Simulation summary

Fe₂NiCu (Cm) was studied in DFT-LDA, where its volume equals 10.5 Å³/atom.
Within GGA-PBEsol, anatase-type SnO2 (I41/amd) is found to have a volume of 13.8 Å³/atom. In the lab, SnO2 (P42/mnm) shows a volume of 11.92 Å³/atom (diffraction).
Within SevenNet-0+D3(BJ) (machine-learned potential), Bi₅AsSe₃Te₃ (P3m1) ((0001) biaxial strain, ε = +1%) is found to have a volume of 30.3 Å³/atom.
Ca₂Y₂CAs₂ (P6̄m2) was studied in PET-OMat-S (machine-learned potential), where its volume equals 26.0 Å³/atom.
Within r²SCAN+SOC, CuAu-ordered Ga₂AsSb (P4̄m2) ((001) biaxial strain, ε = -1.2%) is found to have a volume of 25.4 Å³/atom.
K3BaSe2Cl (P4/mmm) was studied in GGA-PBEsol, where its volume equals 37.9 Å³/atom.
H4NF (P63mc) (+1% biaxial strain in the (0001) plane) was studied in DFT-LDA, where its volume equals 9.6 Å³/atom. Measurements on unstrained H4NF (P63mc) find a volume of 10.17 Å³/atom (diffraction).
Within MACE-MPA-0 (machine-learned potential), BaSrHfTiO6 (Pmmm) is found to have a volume of 13.6 Å³/atom.